First-principles data

According to revPBE, hexagonal W5B21 (P63/m) has a shear modulus (isotropic average) of 237 GPa, an isotropic Young's modulus of 553 GPa and an isotropic Poisson's ratio of 0.166.
According to PBE+D3, Na2W2O7 (Cmce) (remark: D3 may have made this false; of the electrons alone, at long wavelengths) has an index of refraction (n) of 1.80 and a birefringence Δn of 0.226.
At the optB88-vdW level, orthorhombic TbMnO3 (remark: 4f moments left out) shows a spin contribution to the Mn magnetic moment of 3.02 μB. Experiment gives TbMnO3 (Pnma) an ordered moment of 3.95 μB (for Mn, the largest moment in an elliptical cycloid, at 12 K, by neutron diffraction, on a powder).
According to BLYP, rock-salt EuTe has a formation energy of -1.76 eV per atom. Experiment gives it a formation enthalpy of -389.9 kJ/mol, or -2.021 eV/atom (rock-salt, 298 K).
According to r²SCAN, α-BaZn2As2 has a lattice constant a of 10.032 Å, a b-axis length of 4.246 Å and a unit-cell parameter c of 10.874 Å. As measured, it has a = 10.01, b = 4.246, c = 10.91 Å (diffraction, on the paper's own axes).
At the vdW-DF-cx level, zinc-blende AlAs (remark: without LO-TO splitting) shows a maximum zone-center phonon frequency (no LO-TO splitting) of 352 cm⁻¹. Experimentally, AlAs (F-43m) has a highest zone-centre phonon of 363 cm⁻¹ (zinc blende, Raman).
At the SCAN level, ErPdBi (F-43m) shows a bulk modulus B0 of 96 GPa.
According to BLYP, KClO4 (Pnma) has a lattice constant a of 9.186 Å, a b-axis length of 5.934 Å and a unit-cell parameter c of 7.540 Å. In experiments on it, a = 8.82 Å (oP24, on the paper's own axes).